Calculated properties

r2SCAN gives tetragonal HfCo2Si2 [I4/mmm] a ΔE_f of -0.69 eV per atom.

r2SCAN+U+rVV10 gives monoclinic KCu6O8(40-1) [C2/m] (remark: may be polar) a surface energy γ of 0.38 J m-2.

r2SCAN+rVV10 gives tetragonal K3TlNbO3F3 [P4mm] a magnetic moment of 0.00 μB per atom.

Experimentally, LaVO4 (P21/c) has a volume of 13.91 Å³/atom (diffraction). r2SCAN predicts that tetragonal LaVO4 [I41/amd] has an atomic volume of 15.2 Å3/atom.

r2SCAN+U gives orthorhombic Mg8Ni15CrO24 [Cmm2] (remark: the magnetic order is undecided) a largest local moment of 3.07 μB, a saturation magnetization of 0.05 T and an energy of the lowest non-ferromagnetic order relative to the ferromagnetic state of -77 meV per magnetic atom.

r2SCAN gives cubic Hf20Nb6N27 [Fm-3m] an atomic volume of 11.6 Å3/atom.

r2SCAN+rVV10 predicts that Rb2Cd2AsI3 [P-4m2] has a modulus of rigidity of 9 GPa and a Young's modulus of 24 GPa.

r2SCAN gives tetragonal CaTiAl4 [P4/nmm] a magnetic moment of 0.00 μB per atom.

PBEsol predicts that L10 PtZn(102) has a work function of 4.75 eV.

r2SCAN gives orthorhombic TiWB2 [Amm2] a compression modulus of 295 GPa.

As measured, La2Ti2O7 (P21) has a volume of 12.65 Å³/atom (diffraction). r2SCAN+U predicts that La2Ti2O7 pyrochlore has an atomic volume of 12.9 Å3/atom.

r2SCAN+rVV10 predicts that trigonal In4Al3N7 [P3] has a magnetic moment of 0.00 μB per atom.

r2SCAN+U gives tetragonal CaCo3As8O16 [P-4b2] a modulus of rigidity of 23 GPa and a Young's modulus of 62 GPa.

r2SCAN+rVV10 predicts that ZnCrO4 [Cmcm] has an atomic volume of 11.7 Å3/atom.

HSE06 gives orthorhombic Cs2ZnHfS4 [Fddd] a calculated min. direct gap of 4.33 eV.

r2SCAN gives NiPt [P2/m] a theoretical density of 15.90 g cm⁻³, a decomposition energy (negative if stable) of 28 meV/atom, a cohesive energy of 5.27 eV per atom and an electronic density of states at the Fermi level N(E_F) of 0.77 per eV per atom.

r2SCAN predicts that Y2Ni17 [R-3m] has a ΔE_f of -0.17 eV per atom.

r2SCAN predicts that monoclinic AgZn23O24(201) [C2/m] has a surface energy γ of 0.89 J m-2.

r2SCAN+rVV10 gives monoclinic HfSe2S(001) [P2_1/m] an ionisation energy of 5.77 eV.

r2SCAN+rVV10 predicts that rhombohedral HgCdTe2(11-20) [R3m] has a surface energy γ of 0.31 J m-2.

r2SCAN gives hexagonal Nd3BeAlS7(0001) [P6_3] a surface energy γ of 0.63 J m-2.

r2SCAN gives Zn4AlAsS4 [Cmc21] an atomic volume of 20.3 Å3/atom.

r2SCAN gives orthorhombic Ca5Ir2ICl [Aea2] a ΔE_f of -0.97 eV per atom.

r2SCAN predicts that monoclinic CuAu5In(10-1) [P2_1/m] has a surface energy γ of 0.85 J m-2.

r2SCAN predicts that monoclinic K2Na2GaVN4 [P2/c] has a magnetic moment of 0.00 μB per atom.

r2SCAN predicts that tetragonal RhTaO4(100) [I4_1md] has an ionisation energy of 6.36 eV.

r2SCAN+rVV10 predicts that monoclinic CuSn2As3 [Cc] has a compression modulus of 66 GPa.

the study of a defect (r2SCAN+rVV10, against HSE06's band edges) gives interstitial H in CaPbTe2 [R-3m] a defect formation energy at mid-gap under the most favorable growth conditions of 1.88 eV.

r2SCAN predicts that monoclinic Na3Er2IrS6(131) [C2/m] has a surface energy γ of 0.56 J m-2.

HSEsol gives triclinic Mg8InTe6Se3 [P1] a ΔE_f of -1.02 eV per atom.

Measurements on Rb2O (cubic, Fm-3m) find a density of 4 g/cm³ (298 K) and a cohesive energy of 2.569 eV per atom (0 K). r2SCAN+rVV10 gives trigonal Rb2O [P-3m1] a theoretical density of 3.69 g cm⁻³ and a cohesive energy of 2.56 eV per atom.

r2SCAN predicts that MoSeS [Cm] has an atomic volume of 20.4 Å3/atom.